DFT results

| formula | space group | case | functional | remark | result | observed |
|---|---|---|---|---|---|---|
| S2O3Cl3 | P-1 | no spin | r²SCAN+D4 | - | formation energy from the elements -0.66 eV/atom | - |
| MnAsO$_4$·H$_2$O | C2/c | - | GGA-PBEsol | - | largest site-resolved magnetic moment 3.10 μ_B; μ_0M_s 0.00 T; magnetic energy difference ΔE = E$_{other}$ − E$_{FM}$ (lowest-energy other order) -24 meV per magnetic atom | - |
| TaN$_2$ | C2/m | - | r²SCAN | - | atomic volume 10.1 A^3/atom | - |
| AgI | P6$_3$/mmc | - | r²SCAN+D4 | - | ρ 6.76 g/cm3; energy relative to competing phases 126 meV per atom | AgI (β, wurtzite, P63mc): density 5.67 g/cm³ |
| AlRbSe$_2$ | C2/c | - | r²SCAN+rVV10 | - | formation energy from the elements -1.34 eV/atom | - |
| Sr$_2$RaI$_6$ | P$\bar{3}$1m | - | DD-RSH-CAM with spin-orbit coupling | - | calculated smallest vertical gap relative to the band gap E$_g$, both from DD-RSH-CAM 0.00 eV | - |
| Ta6CoGe2 | I4/mcm | - | GGA-PBE | - | net magnetization 0.00 μ_B/atom | - |
| NaCuMnTe2 | R3m | - | r²SCAN | - | largest site-resolved magnetic moment 4.20 μ_B; μ_0M_s 0.00 T; magnetic energy difference ΔE = E$_{other}$ − E$_{FM}$ (lowest-energy other order) -79 meV per magnetic atom | - |
| tetragonal HfSrO$_3$ | I4/mcm | - | r²SCAN | - | formation energy from the elements -3.65 eV/atom | HfSrO3 (Pnma): formation enthalpy -1784 kJ/mol (298 K, Kubaschewski's thermochemical tables) |
| Al$_2$CaSi$_2$ | P$\bar{3}$m1 | - | r²SCAN | - | ρ 2.37 g/cm3; cohesive energy E$_c$ 4.08 eV/atom; DOS at the Fermi level 0.09 per eV per atom | - |
| FeLi$_2$O$_4$ | Pmn2$_1$ | - | r²SCAN+U | - | net magnetization 0.29 μ_B/atom | - |
| MnAcSi | I4$_1$md | - | r²SCAN | - | net magnetization 0.00 μ_B/atom | - |
| Ag2TiSe3 | Cmc21 | - | r²SCAN+rVV10 | - | atomic volume 24.3 A^3/atom | - |
| ThMn$_2$PbO$_6$ | Pmc2$_1$ | - | PBE+U | - | net magnetization 0.80 μ_B/atom | - |
| Cu$_2$Ba | P6/mmm | - | r²SCAN | - | atomic volume 24.5 A^3/atom | - |
| MoF$_3$ | R$\bar{3}$c | - | PBE, unrelaxed | - | maximum altermagnetic spin splitting (PBE) 0.04 eV; largest PBE site magnetic moment 1.63 μ_B | - |
| ZrURa$_2$O$_6$ | Fm$\bar{3}$m | - | r²SCAN+U | - | ρ 8.74 g/cm3; energy relative to competing phases 4 meV per atom | - |
| ZrMgCu$_2$O$_4$ | P$\bar{3}$m1 | - | r²SCANh | - | atomic volume 13.0 A^3/atom | - |
| SiH$_2$F$_2$ | Fmm2 | - | optB86b-vdW | - | formation energy from the elements -1.59 eV/atom | - |
| CoCsF$_5$ | P4/m | - | r²SCAN+U | the magnetic order is undecided | net magnetization 0.00 μ_B/atom | - |
| Sr2InTaO6 | C2 | - | r²SCAN | - | atomic volume 13.5 A^3/atom | Sr2InTaO6 (C2/m): volume 13.61 Å³/atom (diffraction) |
| UO$_2$Cl$_2$ | Pnma | - | r²SCAN+rVV10 | - | ρ 5.47 g/cm3; energy relative to competing phases -82 meV per atom; cohesive energy E$_c$ 5.51 eV/atom | density 5.43 g/cm³ |
| GaPtRuSc$_6$ | Immm | - | r²SCAN | - | formation energy from the elements -0.65 eV/atom | - |
| BiTl$_2$K | Fm$\bar{3}$m | - | GGA-PBE | - | ρ 7.98 g/cm3; energy relative to competing phases -29 meV per atom; cohesive energy E$_c$ 2.06 eV/atom; DOS at the Fermi level 0.13 per eV per atom | - |